Computed values

Ge4Ho4InNi2 in C2/m, monoclinic
functional: PBE
remark: 4f levels left out
calculated band gap: 0.00 eV

INO3 in P-1, triclinic
functional: r²SCAN+D4
net magnetic moment: 0.00 μB/atom

MoO3 (molybdic anhydride) in Pm, monoclinic, gap: HSE06, wavelength: 589, thickness: 500
functional: r²SCAN+rVV10 with independent particles and HSE06's gap, at long wavelengths
long-wave refractive index by independent particles: 2.32
long-wave birefringence by independent particles: 0.095
expt.: MoO3 (Pnma): refractive index 2.3

AlCuGeS4 in I-4, tetragonal
functional: r2SCAN
net magnetic moment: 0.00 μB/atom

Ge4Hf2Mo3 in P2_1/c, monoclinic
functional: PBE
shear modulus: 73 GPa
Young's modulus: 192 GPa

SrNiSn3 in I4mm
functional: PBE
volume: 25.2 Å³/atom
expt.: volume 24.44 Å³/atom (diffraction)

N2NaV in P4/nmm, tetragonal
functional: r2SCAN
volume: 12.6 Å³/atom

InPd2 in Pnma, orthorhombic
functional: PBE
volume: 17.0 Å³/atom

As2GaLiSr in Cmme, orthorhombic
functional: r2SCAN
net magnetic moment: 0.00 μB/atom

Fe3P in Pnma
functional: PBE
formation energy: -0.29 eV/atom
expt.: Fe3P (I-4): formation enthalpy -0.422 eV/atom (298 K)

LaPtSi3 in I4mm
functional: r2SCAN
formation energy: -0.88 eV/atom

In2Pd3ZnZr2 in R3m, rhombohedral
functional: r2SCAN
net magnetic moment: 0.00 μB/atom

B5Ti2 in R-3m, rhombohedral
functional: r2SCAN
bulk modulus: 254 GPa

CsCuF5 in C2/m
functional: r2SCAN
net magnetic moment: 0.00 μB/atom

Be3Fe in Pmmn, orthorhombic
functional: r2SCAN
volume: 8.3 Å³/atom

H6NaTa in P4/nbm, tetragonal
functional: PBE
net magnetic moment: 0.00 μB/atom

La3N6V2 in I4/mmm, tetragonal
functional: r2SCAN
remark: metallic, and in good metals electrons carry most of the heat
electronic thermal conductivity by Wiedemann Franz at 300 K: 10.00 W/(m K)
Debye mean of the sound speeds: 4.02 km/s
highest sound speed in any direction: 7.39 km/s
lowest sound speed in any direction: 2.98 km/s
acoustic impedance of a polycrystal: 42.9 MRayl
least lattice thermal conductivity at 300 K by Cahill's model: 1.12 W/(m K)

TmYb2NbO6 in P21/c
functional: PBE
volume: 13.1 Å³/atom

Al2Au2U in P4/nmm, tetragonal
functional: r2SCAN
volume: 19.9 Å³/atom

CoCsO2 in Pna2_1, orthorhombic
functional: r²SCAN+U
calculated least direct gap: 1.74 eV

SrRh6Sb4 in P-6m2
functional: r2SCAN
volume: 18.4 Å³/atom

Eu2Si2O7 (europium pyrosilicate) in C2/m, monoclinic
functional: r2SCAN
volume: 13.6 Å³/atom

AsPdU in P6_3/mmc, hexagonal
functional: r2SCAN
remark: the magnetic order is undecided
largest atomic moment: 2.64 μB
magnetisation: 0.00 T
size of the spin polarisation at Fermi level: 0.0 %
lead of parallel spins over the best other order: -1 meV per magnetic atom

AgCl2Cu in I-42d, tetragonal
functional: PBE
density: 4.29 g/cm³
energy above competing phases: 24 meV/atom
cohesive energy: 2.67 eV/atom

LiYSi2O6 in C2/c
functional: r2SCAN
formation energy: -3.14 eV/atom

Rb2CuAuCl6 in I4/mmm
functional: r²SCAN+D3
density: 4.15 g/cm³
energy above competing phases: -3 meV/atom

As2BiKMg4 in R-3m, rhombohedral
functional: r²SCAN+rVV10
net magnetic moment: 0.00 μB/atom

PbMnO3 (lead manganite) in Fd-3m, cubic
functional: r²SCAN+U
density: 8.31 g/cm³
energy above competing phases: 184 meV/atom
states at Fermi level: 0.49 per eV per atom

BaBi2Cr2 in I4/mmm, tetragonal
functional: r²SCAN+rVV10
density: 7.69 g/cm³
energy above competing phases: 182 meV/atom
cohesive energy: 3.27 eV/atom
states at Fermi level: 0.51 per eV per atom

B4ReTaW2 in Pmm2, orthorhombic
functional: r2SCAN
density: 15.44 g/cm³
cohesive energy: 7.44 eV/atom
states at Fermi level: 0.43 per eV per atom

ClLa2Rh2 in P-6m2, hexagonal
functional: r²SCAN+rVV10
net magnetic moment: 0.00 μB/atom

MoNaO2 in P-1, triclinic
functional: r²SCAN+rVV10
net magnetic moment: 0.00 μB/atom